| Compound | Space group | Case | Functional | Remark | Result | observed |
|---|---|---|---|---|---|---|
| Ca4S3 | #166 | - | r2SCAN | - | DOS within ~0.2 eV of EF 0.174 states/eV per atom; arithmetic mean of the Voigt and Reuss shear moduli 28.42 GPa; polycrystalline Young's modulus (Hill) 70.84 GPa; c11 90.24 GPa; c12 26.36 GPa; c13 23.41 GPa | - |
| Ni3CoY2Si4 | #115 | +1.5% (100) biaxial strain, out-of-plane dimension fixed | PBEsol | - | DOS within ~0.2 eV of EF 0.526 states/eV per atom; spin polarization near EF 4.49 %; largest on-site spin moment 0.460 Bohr magnetons; elastic strain energy 7.013 meV per atom; mean in-plane stress (negative in compression) 5.158 GPa | - |
| Fe2ZrGe2 | I4/mmm | - | r2SCAN | - | DOS within ~0.2 eV of EF 0.567 states/eV per atom; spin polarization near EF -42.81 %; largest on-site spin moment 2.458 Bohr magnetons | - |
| BiZrSc | #139 | -3% (110) biaxial strain | vdW-DF2 | - | DOS within ~0.2 eV of EF 1.254 states/eV per atom; elastic strain energy 19.96 meV per atom; mean in-plane stress (negative in compression) -4.303 GPa | - |
| IrMnO4 | #10 | +2% (100) biaxial strain, out-of-plane dimension fixed | r2SCAN | doubtful | DOS within ~0.2 eV of EF 0.316 states/eV per atom; spin polarization near EF 83.97 %; largest on-site spin moment 2.918 Bohr magnetons | - |
| GaAu2Mg | #194 | +1.5% (11-20) biaxial strain | AM05 | - | DOS within ~0.2 eV of EF 0.215 states/eV per atom | - |
| Ag2Te2Se | #12 | -1.5% (001) biaxial strain | PBEsol | - | DOS within ~0.2 eV of EF 0.508 states/eV per atom; mean in-plane stress (negative in compression) -0.617 GPa | - |
| Ir7Al3 | C2/m | - | PBEsol | - | DOS within ~0.2 eV of EF 0.548 states/eV per atom | - |
| In4NAs2Sb | R3m | -1% uniaxial strain along [0001] | PBEsol | - | DOS within ~0.2 eV of EF 0.115 states/eV per atom; elastic strain energy 0.856 meV per atom; applied uniaxial stress (σ > 0 for tension) -0.978 GPa | - |
| Mn3N | P6322 | - | rMS-RPBEl | - | DOS within ~0.2 eV of EF 0.526 states/eV per atom; spin polarization near EF 9.73 %; largest on-site spin moment 2.982 Bohr magnetons | - |
| Al2NiPt2Ru3 | #123 | under +5.4% shear between [001] and [110] | LDA | - | DOS within ~0.2 eV of EF 0.951 states/eV per atom | - |
| GaAu2Co2Sb | #187 | - | AM05 | - | DOS within ~0.2 eV of EF 0.774 states/eV per atom | - |
| AuPd2V | #123 | - | HISS | - | DOS within ~0.2 eV of EF 0.583 states/eV per atom; average Fermi velocity 5.518 10⁵ m/s | - |
| NiCo3Fe4 | #139 | - | r2SCAN | - | DOS within ~0.2 eV of EF 0.848 states/eV per atom; spin polarization near EF -69.44 %; largest on-site spin moment 3.039 Bohr magnetons | - |
| W2B3 | Imm2 | +1% biaxial strain in the (100) plane | PBEsol | - | DOS within ~0.2 eV of EF 0.265 states/eV per atom; elastic strain energy 3.994 meV per atom; mean in-plane stress (negative in compression) 6.674 GPa | - |
| Sr2IrRhZn4 | Amm2 | +2.25% shear strain between [001] and [100] | PBEsol | - | DOS within ~0.2 eV of EF 0.516 states/eV per atom; elastic strain energy 0.503 meV per atom; shearing stress (τ) 0.352 GPa | - |
| CoFeTiGe | #216 | - | WC | - | DOS within ~0.2 eV of EF 0.526 states/eV per atom; average Fermi velocity 2.140 10⁵ m/s; spin polarization near EF 97.23 %; largest on-site spin moment 0.636 Bohr magnetons | - |
| ordered EuS0.5Te0.5 | #123 | - | LDA | - | DOS within ~0.2 eV of EF 1.985 states/eV per atom; average Fermi velocity 0.601 10⁵ m/s; spin polarization near EF 94.16 %; largest on-site spin moment 6.749 Bohr magnetons | - |
| GaWBr6 | #216 | - | r2SCAN | - | DOS within ~0.2 eV of EF 0.962 states/eV per atom | - |
| Al4ZrNb | #216 | - | r2SCAN | - | DOS within ~0.2 eV of EF 0.373 states/eV per atom | - |
| Sn6AgNi2 | #12 | +1.5% (001) biaxial strain, out-of-plane dimension fixed | PBEsol | - | DOS within ~0.2 eV of EF 0.446 states/eV per atom; elastic strain energy 3.828 meV per atom; mean in-plane stress (negative in compression) 1.871 GPa | - |
| Sn2Te3 | R-3m | +3.6% biaxial strain in the (0001) plane | HSE06 | - | DOS within ~0.2 eV of EF 0.393 states/eV per atom | - |
| CuCoSb3 | #186 | - | r2SCAN | - | DOS within ~0.2 eV of EF 0.578 states/eV per atom | - |
| In4N2AsSb | #25 | - | M06-SX | - | DOS within ~0.2 eV of EF 0.088 states/eV per atom | - |
| In2Au3PdCa2 | #156 | - | PBEsol | - | DOS within ~0.2 eV of EF 0.474 states/eV per atom; arithmetic mean of the Voigt and Reuss shear moduli 29.32 GPa; polycrystalline Young's modulus (Hill) 78.68 GPa; c11 133.2 GPa; c12 80.56 GPa; c13 52.20 GPa | - |
| In3PSb2 | #8 | - | HSE06 | doubtful: the cells may differ in a second way, such as a distortion that only some of them made, so their differences needn't come from the stated change | DOS within ~0.2 eV of EF 0.267 states/eV per atom | - |
| SnFe3 | #223 | - | PBEsol | - | DOS within ~0.2 eV of EF 0.751 states/eV per atom; spin polarization near EF -27.49 %; largest on-site spin moment 2.418 Bohr magnetons | SnFe3 (P63/mmc): ordered moment = 2.2 μB (for Fe, saturation magnetisation) |
| Ni7CoSi2 | #139 | - | r2SCAN | not the ground state; doubtful | DOS within ~0.2 eV of EF 0.640 states/eV per atom; spin polarization near EF -46.70 % | - |
| ScYTe | #129 | - | HSE03 | - | DOS within ~0.2 eV of EF 0.679 states/eV per atom | - |
| TiScNa2Se4 | #10 | - | PBEsol+U+SOC | doubtful: the run may have ended in a false, metastable or unconverged electronic or spin state | DOS within ~0.2 eV of EF 0.425 states/eV per atom | - |
| HgSiSe | #156 | at a pressure of 3 GPa | r2SCAN | - | DOS within ~0.2 eV of EF 0.275 states/eV per atom; average Fermi velocity 8.108 10⁵ m/s | - |
| InAg4Sc5 | #123 | - | PBEsol | - | DOS within ~0.2 eV of EF 0.846 states/eV per atom | - |